{"compound": "chalcostibite CuSbS2", "method": "evGW@r2SCAN", "calculated direct gap E_g,dir [eV]": 1.391, "median optical excitation energy [eV]": 3.722, "experiment": "smallest direct gap = 1.45 eV (powder, diffuse reflectance)"}
{"compound": "CuAg3Zn2Si2S8", "space_group": "P1", "method": "HSE06", "calculated direct gap E_g,dir [eV]": 2.566}